Simulation summary

Ba2Ga2O5 [Imma, no. 74] was studied in r2SCAN, where its slope of Eg versus pressure equals 46.8 meV/GPa, its calculated slope of Eg versus the natural logarithm of volume equals -5.44 eV, its calculated rate of change of the minimum vertical gap with the natural logarithm of volume equals -5.44 eV and its inverse volume compressibility equals 116 GPa.

LuFeH5 [Cmcm, no. 63] was studied in r2SCAN, where its slope of Eg versus pressure equals 0.9 meV/GPa, its calculated slope of Eg versus the natural logarithm of volume equals -0.09 eV, its calculated rate of change of the minimum vertical gap with the natural logarithm of volume equals -0.19 eV and its inverse volume compressibility equals 93.7 GPa.

Within r2SCAN+U, CuMnWO6 [P42nm, no. 102] is found to have a slope of Eg versus pressure of -4.2 meV/GPa, a calculated slope of Eg versus the natural logarithm of volume of 0.85 eV, a calculated rate of change of the minimum vertical gap with the natural logarithm of volume of 0.75 eV, a logarithmic volume derivative of the magnetic moment of 0.64 and an inverse volume compressibility of 205 GPa.

As measured, Al5SiO9.5 (alloy, mullite, Pbam) has a bulk modulus of 171 GPa (single crystal, 298 K, derived from single-crystal elastic constants, Brillouin spectroscopy). Al10Si2O19 [Pm] was studied in r2SCAN, where its slope of Eg versus pressure equals 56.3 meV/GPa, its calculated slope of Eg versus the natural logarithm of volume equals -6.14 eV, its calculated rate of change of the minimum vertical gap with the natural logarithm of volume equals -6.16 eV and its inverse volume compressibility equals 109 GPa.

half-Heusler ZrPtSn was studied in r2SCAN, where its slope of Eg versus pressure equals 10.0 meV/GPa, its calculated slope of Eg versus the natural logarithm of volume equals -1.46 eV, its calculated rate of change of the minimum vertical gap with the natural logarithm of volume equals -1.02 eV and its inverse volume compressibility equals 146 GPa.

ThTe2I2 [C2/m] was studied in r2SCAN+rVV10, where its slope of Eg versus pressure equals -243 meV/GPa, its calculated slope of Eg versus the natural logarithm of volume equals 3.72 eV, its calculated rate of change of the minimum vertical gap with the natural logarithm of volume equals 3.35 eV and its inverse volume compressibility equals 15.3 GPa.

Within r2SCAN+U, ZnFe2F6 [P42/mnm] is found to have a slope of Eg versus pressure of 17.1 meV/GPa, a calculated slope of Eg versus the natural logarithm of volume of -1.92 eV, a calculated rate of change of the minimum vertical gap with the natural logarithm of volume of -1.92 eV, a logarithmic volume derivative of the magnetic moment of 0.05 and an inverse volume compressibility of 113 GPa.

Within r2SCAN+rVV10, CaPb2O2Cl2 [C2/m, no. 12] is found to have a slope of Eg versus pressure of -106 meV/GPa, a calculated slope of Eg versus the natural logarithm of volume of 3.00 eV, a calculated rate of change of the minimum vertical gap with the natural logarithm of volume of 1.89 eV and an inverse volume compressibility of 28.1 GPa.

hexagonal La2O2S was studied in r2SCAN, where its slope of Eg versus pressure equals 22.4 meV/GPa, its calculated slope of Eg versus the natural logarithm of volume equals -2.35 eV, its calculated rate of change of the minimum vertical gap with the natural logarithm of volume equals -3.31 eV and its inverse volume compressibility equals 105 GPa.

Within r2SCAN, CdSO4·H2O [P21/c, no. 14] is found to have a slope of Eg versus pressure of 94.6 meV/GPa, a calculated slope of Eg versus the natural logarithm of volume of -3.40 eV, a calculated rate of change of the minimum vertical gap with the natural logarithm of volume of -3.40 eV and an inverse volume compressibility of 36.0 GPa.

Sr2Ti6O11N2 [Cm, no. 8] was studied in r2SCAN, where its slope of Eg versus pressure equals -14.5 meV/GPa, its calculated slope of Eg versus the natural logarithm of volume equals 1.93 eV and its inverse volume compressibility equals 134 GPa.

Within r2SCAN+rVV10, C5H4AgF3N2O3S [C2/c, no. 15] is found to have a slope of Eg versus pressure of 34.9 meV/GPa, a calculated slope of Eg versus the natural logarithm of volume of -0.50 eV, a calculated rate of change of the minimum vertical gap with the natural logarithm of volume of -0.50 eV and an inverse volume compressibility of 14.2 GPa.

Within r2SCAN, Be3(PO4)2·2H2O [C2/c, no. 15] is found to have a slope of Eg versus pressure of 109 meV/GPa, a calculated slope of Eg versus the natural logarithm of volume of -5.43 eV, a calculated rate of change of the minimum vertical gap with the natural logarithm of volume of -5.43 eV and an inverse volume compressibility of 49.8 GPa.

In experiments on Sb2S3 (Pnma), the pressure slope of the gap is -70 meV/GPa and the bulk modulus is 27.2 GPa (300 K, synchrotron powder XRD). Within r2SCAN+rVV10, Sb2S3 [P-1] is found to have a slope of Eg versus pressure of -164 meV/GPa, a calculated slope of Eg versus the natural logarithm of volume of 2.38 eV, a calculated rate of change of the minimum vertical gap with the natural logarithm of volume of 2.16 eV and an inverse volume compressibility of 14.5 GPa.

Rb2PbCl6 [Fm-3m, no. 225] was studied in r2SCAN+rVV10, where its slope of Eg versus pressure equals -105 meV/GPa, its calculated slope of Eg versus the natural logarithm of volume equals 1.88 eV, its calculated rate of change of the minimum vertical gap with the natural logarithm of volume equals 1.88 eV and its inverse volume compressibility equals 18.0 GPa.

AgZn2F6 [P42/mnm] was studied in r2SCAN, where its slope of Eg versus pressure equals 6.8 meV/GPa, its calculated slope of Eg versus the natural logarithm of volume equals -0.75 eV, its calculated rate of change of the minimum vertical gap with the natural logarithm of volume equals -0.79 eV, its logarithmic volume derivative of the magnetic moment equals 0.09 and its inverse volume compressibility equals 109 GPa.